Computed values

When LiPd2Ag3 in Cmmm is calculated with r2SCAN+rVV10, the bulk modulus is 115 GPa.
When the (110) surface plane of Ag$_{3}$SbS$_{4}$ in Pmn2$_{1}$, #31 is calculated with r2SCAN+rVV10 (remark: perhaps lowered by a distortion), the surface energy is 0.28 J/m2.
We ran HSEsol on GeTe$_{3}$ in P2$_{1}$/c, #14 and found that its calculated least direct gap is 0.81 eV, its calculated band gap with spin-orbit coupling is 0.59 eV, its density is 5.50 g/cm³ and its energy above competing phases is 52 meV/atom.
We ran r2SCAN on beta-MgMoO4 in C2/m (window: 50 142) and found that its strongest infrared line between 50 and 142 cm⁻¹ is 127 cm⁻¹, its strength of the strongest infrared line between 50 and 142 cm⁻¹ is 4 km/mol per formula unit, its strength per volume of all the infrared lines between 50 and 142 cm⁻¹ is 0.06 km/mol per Å³, its share of the strongest infrared line between 50 and 142 cm⁻¹ in the strength of all is 0.00 % and its highest vibration at Γ, without the longitudinal shift is 990 cm⁻¹.
When KSr$_{2}$TaO$_{5}$ in I4/mcm, #140 is calculated with r2SCAN with independent particles and HSE06's gap, the Abbe number is 33.2.
When CaAl2O4 (P21/c) is measured, the volume is 12.73 Å³/atom (diffraction). When CaAl$_{2}$O$_{4}$-II is calculated with HSE06, the volume is 12.6 Å³/atom.
When the (0001) surface plane of BiTe in P$\bar{3}$m1, #164 is calculated with r2SCAN+rVV10, the work function is 4.63 eV.
When HfTi3N2 in Amm2 is calculated with r2SCAN, the phonon-limited resistivity at 300 K is 28.3 μΩ cm.
When Mg$_{8}$ZnN$_{6}$ in P6$_{3}$/mcm, #193 is calculated with Boltzmann equation in r2SCAN, the share of the lattice thermal conductivity that is tunnelling between modes at 300 K by the Boltzmann equation in r2SCAN is 10.95 %, the ratio of the best direction's lattice thermal conductivity to the worst's at 300 K by the Boltzmann equation in r2SCAN is 1.42, the lattice thermal conductivity in its worst direction at 300 K by the Boltzmann equation in r2SCAN is 5.91 W/(m K), the mean width of the phonons, as a share of their frequency, at 300 K by the Boltzmann equation in r2SCAN is 2.75 %, the mean lattice thermal conductivity at 300 K by the Boltzmann equation in r2SCAN is 6.74 W/(m K) and the mean lattice thermal conductivity in r2SCAN at 300 K in grains of 20 nm is 3.1 W/(m K).
When Sc$_{2}$W$_{3}$O$_{12}$ in Pbcn, #60 is calculated with r2SCAN, the net moment is 0.00 μB/atom.
In the lab, GaN (P63mc) shows a hole mass of 0.8 m_e (wurtzite) and an electron mass of 0.22 m_e (300 K, experimental literature value). We ran a calculation of effective masses (r2SCAN on HSE06's structure, without spin-orbit coupling) on GaN and found that its density-of-states mass of the electrons is 0.19 mₑ, its density-of-states mass of the holes is 2.54 mₑ, its mean hole mass is 1.52 mₑ, its electrons' least distance to the next band, among the states near their edge is 2.37 eV, its electron mass in the lightest direction is 0.18 mₑ and its electron mass in the heaviest direction is 0.20 mₑ.
When Cu$_{3}$VTe$_{2}$S$_{2}$ in Cmm2, #35 is calculated with r2SCAN+rVV10, the calculated band gap is 0.67 eV.
When Mg$_{2}$TiO$_{2}$(BO$_{3}$) in Pbam, #55 is calculated with HSE06, the calculated band gap is 2.76 eV.
We ran HSE06 on AgInW2O8 in P2/c and found that its net moment is 0.00 μB/atom.
We ran r2SCAN+U on LiTiVO4 in Imma and found that its density is 3.84 g/cm³ and its energy above competing phases is -2 meV/atom.
When the (100) surface plane of Si$_{2}$BP in I$\bar{4}$2d, #122 is calculated with r2SCAN, the surface energy is 1.73 J/m2.